Calculated properties

Q: What does DFT-r2SCAN give for neutral N_i in Pd6InSb (space group #187) (24-atom supercell)?
A: The density of states within about 0.4 eV of the Fermi level is 0.400 states/eV per atom.

Q: What does HLE16 give for CaLaAgTe3(010) (space group #11) (thickness t = 8.7 Å)?
A: The ionization energy is 6.14 eV.

Q: What does HSEsol+SOC give for CaCuAs(110) (space group #109) (thickness t = 5.8 Å) (remark: doubtful: this k-mesh is coarse for a metal)?
A: The ionization energy is 4.29 eV.

Q: What does DFT-r2SCAN give for Mn2RuSn(110) (space group #216) (thickness t = 8.6 Å) (remark: doubtful: it includes the strain energy of another functional's geometry)?
A: The surface energy is 1.08 J/m2.

Measurements on PtSe2 (1T monolayer, P-3m1) find a band gap of 2.0 eV (monolayer, film, 77 K, scanning tunnelling spectroscopy).
Task: estimate the DFT-HSE06 result for a 2D slab of platinum(IV) selenide (space group #166) (layer count 1).
Answer: theoretical band gap 1.93 eV

Task: estimate the r2SCAN+SOC result for ScOsGe (space group P-62m).
Answer: density of states within about 0.2 eV of the Fermi level 0.236 states/eV per atom

Task: estimate the DFT-r2SCAN result for SrCaWO5 (space group #1).
Answer: density 5.013 g/cm³, mean distance to the nearest neighbour 1.986 Å, lattice constant a 4.411 Å, lattice constant b 5.747 Å, lattice constant c 6.145 Å and mean distance from Ca to its 5 nearest neighbours 2.359 Å

Task: estimate the DFT-PBEsol result for FrLi2P (space group Pmmn).
Answer: energy of formation -0.51 eV/atom

Q: What does DFT-PBEsol give for YMn2B2 (space group #139)?
A: The net moment is 0.32 μB/atom.

Task: estimate the DFT-r2SCAN result for a neutral Ge vacancy in ScRu2Ge2 (space group I4/mmm) (25-atom cell).
Answer: mean outward shift of the defect site's first shell of neighbours -0.546 Å and largest shift of a host atom 1.176 Å

Task: estimate the HSE06+D3(BJ) result for VSnS2Se2 (space group P-3m1).
Answer: density of states within about 0.4 eV of the Fermi level 0.117 states/eV per atom, spin polarisation near the Fermi level 88.40 % and largest spin moment on one atom 1.304 μB

Q: What does DFT-PBEsol give for CaMnRuGe2 (space group #119)?
A: The energy of formation is -0.45 eV/atom.

Task: estimate the DFT-HSE06 result for the (11-20) surface of BeZnS2 (space group Cm) (5.4 Å film).
Answer: mean distance to the nearest neighbour 2.104 Å, distance between the film's outermost nuclei 4.045 Å and shortest distance between two atoms 2.018 Å

Q: What does DFT-r2SCAN give for Pt_Ag (site 4 of 5) in Ag5Al7 (space group #6) (sublattice concentration 1/10)?
A: The substitution energy is -2.19 eV.

Q: What does DFT-HSE06 give for K3NbO2SeS (space group #8)?
A: The energy of formation is -1.83 eV/atom.

Task: estimate the DFT-HSE06 result for As substituting for Ge (6-fold site) in CuMn2Ge2 (space group P2/c) (1 in 12) (remark: doubtful: it includes the strain energy of another functional's geometry).
Answer: substitution energy -0.16 eV